Calculated properties

PBE+U run on manganese orthotellurate (space group R-3) finished: largest on-site spin moment = 4.620 μ_B
r2SCAN+D3(BJ) run on NaBiS2 (space group I41/amd) (remark: doubtful: it includes the strain energy of another functional's geometry) finished: energy relative to the P4/mmm phase = -65.88 meV atom⁻¹
DFT (PBEsol) run on Mo₂Nb (space group Fmmm) finished: bulk modulus K = 248 GPa
DFT (PBE) run on D022 TaNi₃ (space group I4/mmm) finished: density of states within about 0.2 eV of the Fermi energy = 0.373 states/eV per atom, ⟨vF⟩ = 4.390 10⁵ m/s
hybrid DFT (HSE06) run on ordered Sb₂S₁.₅Se₁.₅ (space group Pm), under uniaxial strain of +0.5% in the [010] direction finished: computed smallest valence-to-conduction band gap at the same k-point = 1.524 eV; vs measured: Sb2S1.5Se1.5 (alloy, Pnma): band gap 1.33 eV (nanostructure, optical absorption)
rev-vdW-DF2 run on TiPbCSe (space group R3m), -1.5% (0001) biaxial strain finished: computed smallest valence-to-conduction band gap at the same k-point = 0.816 eV
SevenNet-0 (machine-learned potential) run on AlGa₂PAs₂ (space group Pm) finished: formation energy = -0.4 eV/atom
PET-OMat-S (machine-learned potential) run on Bi₂Te₂S, two-dimensional crystal, uniaxial ε = +3.6% along the shortest lattice translation (remark: without LO-TO splitting) finished: maximum zone-center phonon frequency (no LO-TO splitting) = 217 1/cm